HSE06 hybrid DFT run on Al₃In₄P₅As₂ [R3m] finished: cell volume per atom = 24.0 Å^3/atom
r2SCAN meta-GGA run on SnInCuTe₄ [Imma] finished: cell volume per atom = 30.4 Å^3/atom
EAM (force field) run on AlMo₃ [Fm3̄m] finished: cell volume per atom = 16.3 Å^3/atom
r²SCAN+rVV10 run on Pb2HfTiO6 [Fm-3m] finished: cell volume per atom = 12.9 Å^3/atom
HSE06 hybrid DFT run on ZnSiPAs [Cc] finished: cell volume per atom = 20.2 Å^3/atom
DFT (PBEsol) run on ordered Mg₀.₅Cd₀.₂₅Zn₀.₂₅Se [I4̄2m] finished: cell volume per atom = 25.6 Å^3/atom
GFN1-xTB (tight binding) run on wurtzite AlP finished: cell volume per atom = 21.5 Å^3/atom
DFT (PBEsol) run on CoOs₄Hf₅ [P4/mmm], +3% equibiaxial strain in (001) finished: cell volume per atom = 17.1 Å^3/atom
DFT (PBEsol) run on NiCs₂TeO₆ [P3̄m1] finished: cell volume per atom = 18.1 Å^3/atom
DFT (PBEsol) run on tetragonal SiS₂ finished: cell volume per atom = 21.7 Å^3/atom [experiment: volume 21.34 Å³/atom (diffraction)]
r2SCAN meta-GGA run on SnBiPd [R3m] finished: cell volume per atom = 24.6 Å^3/atom
PET-MAD-S 1.6 (machine-learned potential) run on Y2NP [P4/nmm], at 2 GPa finished: cell volume per atom = 19.7 Å^3/atom
HSE06 hybrid DFT run on Ba2CdSeO6 [Fm-3m] finished: cell volume per atom = 13.6 Å^3/atom
DFT (PBEsol) run on Zn₂Ag₃CuSr₄ [Cm], +1% equibiaxial strain in (001) finished: cell volume per atom = 25.9 Å^3/atom
HSE12 run on W18O49 [P2/m], -0.75% biaxial strain in the (001) plane finished: cell volume per atom = 12.9 Å^3/atom [experiment: unstrained W18O49 (P2/m): volume 13.16 Å³/atom (diffraction)]
PET-MAD-S 1.6 (machine-learned potential) run on Ti₃WZrC₅ [R3m] finished: cell volume per atom = 10.8 Å^3/atom
DFT (PBEsol) run on CeNaKCl₆ [Cm] finished: cell volume per atom = 29.8 Å^3/atom
rev-vdW-DF2 run on C₂H₃AgClN [P2₁/m] finished: cell volume per atom = 13.5 Å^3/atom
DFT (PBEsol) run on VSe [Cmcm] finished: cell volume per atom = 16.8 Å^3/atom [experiment: VSe (P63/mmc): volume 16.59 Å³/atom (diffraction)]
PET-MAD-S 1.6 (machine-learned potential) run on CdPb₂S₂Se [C2] finished: cell volume per atom = 25.4 Å^3/atom
rVV10 run on C4Br4S3 [P-1], at 1 GPa finished: cell volume per atom = 21.1 Å^3/atom
PET-MAD-S 1.6 (machine-learned potential) run on CoPdNi2Si4 [Pm], +1.5% biaxial strain in the (001) plane finished: cell volume per atom = 12.7 Å^3/atom
r2SCAN meta-GGA run on SnZnCu₂S₄ [I4̄], uniaxial strain ε = -2.4% along [110] finished: cell volume per atom = 19.6 Å^3/atom [experiment: unstrained SnZnCu2S4 (I-4): volume 20.02 Å³/atom (293 K, diffraction)]
MACE-MPA-0 (machine-learned potential) run on hexagonal FeGe, uniaxial strain ε = +2.4% along [112̄0] finished: cell volume per atom = 14.4 Å^3/atom [experiment: unstrained FeGe (P213): volume 12.89 Å³/atom (diffraction)]